With r²SCAN, we obtain for InSbS2 (C2/m, monoclinic) an electron effective mass m* of 0.18 m0.
With SCAN0, we obtain for In2Pb3O5Se (P4/mmm, tetragonal) (cell parameters taken from Ba3In2O5Se) a theoretical direct band gap of 1.552 eV.
With GGA-PBEsol, we obtain for intermetallic MnPd4CuGa2 (P4/mmm, tetragonal) a net magnetization of 0.00 μ_B/atom.
Calculations on FeTi2Te4 (C2/m) with r²SCAN yield a volumetric mass density of 7.046 g/cm^3, an average nearest-neighbor distance of 2.647 Å, a length of lattice vector a of 13.89 Å, a cell length b of 3.846 Å, a lattice parameter c of 6.573 Å and a cell angle beta (conventional cell) of 117.3 °.
Calculations on titanium iron nitride (Ti7FeN2) (Fm-3m, cubic) with r²SCAN (remark: not the ground state) yield a density of states within about 0.2 eV of the Fermi energy of 0.740 states/eV per atom, a DOS spin polarization near EF of 15.50 %, a Voigt–Reuss–Hill shear modulus of 100.2 GPa, an isotropic Young's modulus in the Voigt–Reuss–Hill (VRH) scheme of 251.1 GPa, an elastic stiffness constant C11 of 295.9 GPa and an elastic stiffness constant C12 of 106.7 GPa.
Calculations on Sc6TeO12 (R-3, rhombohedral) (under 12 GPa) with r²SCAN (remark: doubtful: two programs disagree under PBEsol) yield an imaginary part of the refractive index at 193 nm of 0.770.
With PET-MAD-S 1.6 (machine-learned potential), we obtain for Ta2NbSiC4 (P3m1, trigonal) an enthalpy of formation of -0.11 eV/atom.
Calculations on BiSF (Pnma) with r²SCAN+D3(BJ) yield a cell volume per atom of 18.6 Å³ per atom.
Calculations on Ag6SbPS6 (R3, rhombohedral) with rSCAN yield an electron effective mass m* of 0.43 m0.
With HSE, we obtain for Sc8AsP5Se2 (Immm, orthorhombic) an enthalpy of formation of -1.77 eV/atom.
With r²SCAN+rVV10, we obtain for rock salt TaC a cell volume per atom of 11.1 Å³ per atom. In experiments on it, the volume is 11.04 Å³/atom (diffraction).
Calculations on Pb3Mg2S4Se (Imm2, orthorhombic) with GGA-PBEsol yield an electron effective mass m* of 0.80 m0.
Calculations on RuIr (P-3m1) (-3% biaxial strain in the (0001) plane, other dimensions held) with vdW-DF yield a ⟨vF⟩ of 5.122 10⁵ m/s, an E_strain of 60.83 meV atom⁻¹ and an average in-plane normal stress (+ tensile, − compressive) of -24.34 GPa.
With r²SCAN+D3(BJ), we obtain for C14H4Br10 (P-1, triclinic) (under 2 GPa) an electron effective mass m* of 0.64 m0.
With HSE, we obtain for LuSbO4 (I41/amd, tetragonal) (cell parameters taken from LuVO4) an elastic stiffness constant C44 of 52.05 GPa, a Hill-averaged Poisson ratio of 0.380, an aggregate compressional wave velocity VP of 6.104 km/s, an isotropic aggregate VS of 2.686 km/s and a θD from elastic constants of 385.0 K.
Calculations on intermetallic Fe7Al2 (P-3m1, trigonal) (under 10 GPa) with GGA-PBEsol yield a density of states within about 0.2 eV of the Fermi energy of 0.947 states/eV per atom, a DOS spin polarization near EF of -5.74 %, a maximum spin magnetic moment on a single atom of 2.178 μ_B, a spin-orbit-induced magnetic anisotropy energy (positive for an easy axis) of 0.020 meV atom⁻¹, a MCA energy density (+ easy axis, − easy plane) of 0.304 MJ/m³ and a M_orb for the most magnetic atomic species of 0.043 μ_B.